Computed values

According to r2SCAN+rVV10, monoclinic Ba6Bi2PTe (P21/c, monoclinic) has a cell volume per atom of 45.2 A^3/atom.
According to r2SCAN, orthorhombic HoPdSn (Pnma, orthorhombic) has a cell volume per atom of 21.7 A^3/atom. Measurements on it find a volume of 21.37 Å³/atom (diffraction).
According to r2SCAN, K3ZrIr2O9 (P63/mmc) has a cell volume per atom of 13.7 A^3/atom.
At the r2SCAN level, triclinic CsTa2(P3O10)(PO4)2 (P-1, triclinic) shows a cell volume per atom of 15.6 A^3/atom.
According to r2SCAN, Ca4YAg5 (P4/mmm) has a cell volume per atom of 24.8 A^3/atom.
At the r2SCAN level, hexagonal TaNi6Al (P63/mmc, hexagonal) shows a cell volume per atom of 11.4 A^3/atom.
According to r2SCAN, rhombohedral LiF3 (R-3m, rhombohedral) has a cell volume per atom of 10.8 A^3/atom.
According to r2SCAN, tetragonal RbK2PdF5 (P4/mbm, tetragonal) has a cell volume per atom of 17.7 A^3/atom.